First-principles data

| Compound | Space group | System | Method | Remark | Result | experiment |
|---|---|---|---|---|---|---|
| IrCu3 | Cmmm | at the lattice parameters of CoCu3 | PBE | - | calculated VBM–CBM gap 0.0 eV | - |
| CaY2Ge2 | P4/mbm | - | PET-OMat-S (machine-learned potential) | - | bulk elastic modulus 62 GPa | - |
| Hf4NbTa5Si6 | P3 | - | PET-OMAD-S (machine-learned potential) | without LO-TO splitting | highest-frequency Γ mode without LO–TO splitting 408 cm^-1 | - |
| Hf3InN4 | Pm-3m | - | r2SCAN | - | density of states within about 0.2 eV of the Fermi energy 0.258 states/eV per atom; Voigt–Reuss–Hill shear modulus 122.4 GPa; isotropic Young's modulus in the Voigt–Reuss–Hill (VRH) scheme 313.4 GPa; second-order elastic constant C11 472.1 GPa; second-order elastic constant C12 120.8 GPa; second-order elastic constant C44 95.79 GPa | - |
| skutterudite LaRu4P12 | - | - | r2SCAN | - | cell volume per atom 16 Å³ per atom | - |
| Sc2Ni2N3I3 | P-6m2 | - | PBE | - | enthalpy of formation 0.0 eV atom⁻¹ | - |
| Pd3PtGe2Si2 | Pm | - | r2SCAN | - | density of states within about 0.2 eV of the Fermi energy 0.242 states/eV per atom | - |
| Cd2HgZn3S6 | P3m1 | - | r2SCAN | - | mass density 5.006 g/cc; mean nearest-neighbor separation 2.399 Å; lattice constant a 3.970 Å; cell length c 19.78 Å; mean Cd-site bond distance (CN = 4) 2.512 Å | - |
| ordered W0.5Mo0.5Se3 | P4/mmm | - | PET-MAD-S 1.6 (machine-learned potential) | - | second-order elastic constant C44 10.05 GPa | - |
| TiMoSe4 | Pmma | at 3 GPa | PBE+D3(BJ) | - | lattice constant a 12.10 Å; length of lattice vector b 3.291 Å; cell length c 5.785 Å; mass density 6.627 g/cc; mean nearest-neighbor separation 2.514 Å; min. Ti–1NN distance 2.514 Å | - |
| CsPbI2Br perovskite | P4/mmm | - | r2SCAN | - | cell volume per atom 48 Å³ per atom | CsPbI2Br (P21/m): volume 48.16 Å³/atom (295 K, diffraction) |
| wurtzite BeS | - | at 10 GPa | PBEsol | - | cell volume per atom 13 Å³ per atom | - |
| ordered Mg0.75Zn0.25O | Cmmm | - | SevenNet-l3i5+D3(BJ) (machine-learned potential) | - | relative energy E_rel (reference: R-3m structure) -2.20 meV per atom | - |
| h-BN | P63/mmc | -1.5% uniaxial strain along [1-100] | rVV10 | - | me* 0.55 m_0 | - |
| Fe2CoPdB2 | Cm | at the lattice parameters of Fe2CoNiB2 | PBEsol | - | total magnetic moment per atom 0.8 μ_B/atom | - |
| WMoS2Te2 | P3m1 | - | HSE06@PBE | - | calculated VBM–CBM gap 0.8 eV | - |
| Hf2TiO6 | P-3m1 | - | PBEsol | - | me* 1.83 m_0 | - |
| PbSe | - | nanosheet, uniaxial strain of +1% in the sheet plane, transverse to the shortest primitive vector, no Poisson relaxation | r2SCAN | - | calculated direct gap Eg,dir 1.668 eV | - |
| KI | P6_3/mmc | at 1 GPa | MACE-MPA-0 (machine-learned potential) | - | cell volume per atom 43 Å³ per atom | KI (Fm-3m) at ambient pressure: volume 43.78 Å³/atom (diffraction) |
| Pt2Ni3 | I4/mmm | - | LDA | - | density of states within about 0.2 eV of the Fermi energy 1.778 states/eV per atom; spin polarization ratio near the Fermi energy -54.17 %; highest spin moment of any atom 0.701 Bohr magnetons | - |
| Pb2HfTiO6 | P4/mmm | - | PBEsol | - | directional harmonic mean hole mass ⟨1/mh*⟩⁻¹ 0.425 m_0 | - |
| β-TaNO | P2_1/c | - | PBEsol | doubtful | directional harmonic mean hole mass ⟨1/mh*⟩⁻¹ 1.206 m_0 | - |
| ordered Zr0.5Hf0.5O2 | P4/mmm | at 15 GPa | GW (G0W0 from LDA) | - | calculated VBM–CBM gap 5.2 eV | - |
| sinoite (Si2N2O) | - | +1% uniaxial deformation along [001] | HSE06@PBE | - | calculated direct gap Eg,dir 6.433 eV | - |